wulfenite (PbMoO4) (I41/a) / r2SCAN0 / static dielectric constant ε0 32; vs measured: static permittivity = 34 (in the basal plane, 297.5 K, dielectric measurement at 1.59 kHz)
β-PbF2 / r2SCAN+D4 / static dielectric constant ε0 35; vs measured: static permittivity = 29 (fluorite, single crystal, 298 K)
Cs2W3O12Te (P6_3) / PBEsol / static dielectric constant ε0 24
Nb2Mn4O9 (P-3c1) / BLYP / static dielectric constant ε0 27; vs measured: static permittivity = 16 (ordered corundum-type, ceramic, at microwave frequencies)
brucite Mg(OH)2 (P-3m1) / r2SCAN / static dielectric constant ε0 7; vs measured: static permittivity = 8.9 (brucite)
rock-salt BaO (Fm-3m) / B3LYP / static dielectric constant ε0 59; vs measured: static permittivity = 34 (rocksalt)
delafossite CuAlO2 (R-3m) / PBE0 / static dielectric constant ε0 8; vs measured: static permittivity = 9.3 (single crystal, in the basal plane, infrared reflectance and fringe fit)
α-Al2O3 / RPBE / static dielectric constant ε0 11; vs measured: static permittivity = 9.8 (corundum, substrate ceramic)
ErFeO3 (Pnma) / HSE06+D3 / static dielectric constant ε0 24
Ga2MgS4 (C2/c) / B3LYP / static dielectric constant ε0 10
chalcopyrite SnZnP2 (I-42d) / r2SCAN0 / static dielectric constant ε0 11; vs measured: static permittivity = 10 (chalcopyrite, 300 K)
1:2 ordered perovskite Nb2MgBa3O9 / HSE06 / static dielectric constant ε0 42; vs measured: static permittivity = 32 (perovskite, ceramic, at about 10 GHz)
FeLiPO4 (Pnma) / HSE06 / static dielectric constant ε0 9
B3 AlAs / PBE+D3 / static dielectric constant ε0 11; vs measured: static permittivity = 10.06 (300 K)
orthorhombic perovskite FeTmO3 / r2SCAN+D4, with HSE06's ε∞ / static dielectric constant ε0 28
B1 RbBr / r2SCAN+rVV10 / static dielectric constant ε0 5; vs measured: static permittivity = 5 (at 2 MHz)